Br2 F1 H1 K1 V1 [Pmmm] | optB88-vdW | net magnetization: 0.3 Bohr magnetons per atom
Ag1 Au1 Cu2 [P4/mmm] | GGA-PBEsol | θ$_{D}$ from the mean sound velocity: 252.6 K
Ga2 Mg1 S4 [R3m] | r²SCAN | atomic volume: 19 A^3/atom; vs expt.: Ga2 Mg1 S4 (C2/c): volume = 20.81 Å³/atom (diffraction)
Bi2 O6 Sr1 Ti1 [R3], pressurized to 12 GPa | HSE | electron band mass: 0.79 m₀
Cd2 Mg2 S1 Se3 [P3m1] | MS1 | formation enthalpy: -1.0 eV per atom
CsGdSeS [P2/m] | GGA-PBEsol | atomic volume: 30 A^3/atom
Co13 Ti3 [P$\bar{6}$m2] | SOGGA | DOS near E$_{F}$ (about ±0.4 eV): 1.137 states/eV per atom | spin polarization around the Fermi energy: -40.08 % | highest spin magnetic moment among all atomic sites: 1.603 μB
Pt2 Si3 [P$\bar{3}$m1], lattice fixed to that of Pt$_{2}$Al$_{3}$ | GGA-PBEsol | DOS near E$_{F}$ (about ±0.2 eV): 0.448 states/eV per atom
spinel MgTi$_{2}$O$_{4}$, ε_[111] = +2.4%, uniaxial | GGA-PBEsol | atomic volume: 11 A^3/atom
Ag6 Hf1 Mg3 Ti2 [Cmmm], ε_[100] = -1%, uniaxial | HISS | DOS near E$_{F}$ (about ±0.4 eV): 0.391 states/eV per atom | spin polarization around the Fermi energy: 6.95 % | highest spin magnetic moment among all atomic sites: 1.294 μB
Cu5 Ni1 Pt4 [C2/m] | EAM (force field) | lowest optical-branch frequency at the BZ center (negative for an imaginary mode): 54.41 1/cm
Br6 Cd1 Sb1 Tl1 [P312] | vdW-DF3-opt2 | orientationally averaged effective hole mass (harmonic average): 2.576 m₀